Calculated properties

With HSE06, we obtain for EuGeLi₂S₄ (I-42m) (structure relaxed at the r²SCAN level) a calculated band gap Eg of 2.1 eV. As measured, it has a band gap of 2.54 eV.

With rev-vdW-DF2, we obtain for Eu₂O₆S (C2/c) an atomic volume of 13 Å³/atom. As measured, Eu2O6S (C2/c) has a volume of 12.36 Å³/atom (diffraction).

Calculations on BiMg₂O₆V (Pnma) with r2SCAN+D4 yield an a-axis length of 12.175 angstrom, a lattice parameter b of 5.437 angstrom and a lattice parameter c of 7.886 angstrom.

Calculations on Rh2VSn (I4/mmm) with GGA-PBE yield an a-axis length of 4.081 angstrom. In the lab, it shows a = 4.062, c = 7.291 Å (tetragonally distorted Heusler).

Calculations on Ba₂O₁₁Te₂V₂ (P2₁/m) with GGA-PBE yield an E_f of -2.2 eV per atom.

With r2SCAN+D3, we obtain for pyrite-type S₂Zn an atomic volume of 17 Å³/atom.

Calculations on CaO (structure relaxed at the r²SCAN level) with r2SCAN with independent particles and G0W0's gap, at 589 nm yield an index of refraction of 1.78 and a linear birefringence of 0.000. Experiment gives it a refractive index of 1.837 (single crystal, at 589 nm, 298 K).

Calculations on H₃LiO₆Se₂ (Pc) with r²SCAN yield an a-axis length of 5.460 angstrom, a lattice parameter b of 7.935 angstrom, a lattice parameter c of 7.137 angstrom and a ∠(a, c) of 122.91 deg.

With r2SCANh, we obtain for brucite Mg(OH)2 (P-3m1) (remark: the highest polar mode's) a Γ-point TO mode frequency of 3889 cm-1.

With PBE0, we obtain for KNb₃O₈ (Cmcm) (remark: the highest of several in any direction) a LO phonon frequency at Γ of 1031 cm-1.

With rev-vdW-DF2, we obtain for B1 SSr an E_f of -2.3 eV per atom. Measurements on SSr (Fm-3m) find a formation enthalpy of -473 kJ/mol (298 K, thermochemical tables).

Calculations on CeIr₂ (Fd-3m) with PBE+D3 yield a site-resolved spin magnetic moment of Ce of 0.00 μB.

With r2SCAN+D3, we obtain for AsSe₃Tl₃ (R3m) an elastic tensor component C33 of 32.0 GPa, an elastic tensor component C44 of 7.9 GPa and an elastic tensor component C66 of 7.4 GPa. When it is measured, the C33 is 37.2 GPa (acoustic velocity) and the C44 is 8.15 GPa (acoustic velocity).

Calculations on alpha-Fe2O3 (R-3c) with optB88-vdW yield an E_f of -1.5 eV per atom. As measured, it has a formation enthalpy of -196.5 kcal/mol (hematite, 298 K).

With revPBE, we obtain for CoF₃Rb (Pm-3m) an optical dielectric constant of 2.93. Experimentally, it has an electronic permittivity of 2.18 (infrared reflectivity fit).

Calculations on trigonal I₃Sb with vdW-DF3-opt2 yield a calculated band gap Eg of 1.9 eV. Measurements on it find a band gap of 2.2 eV.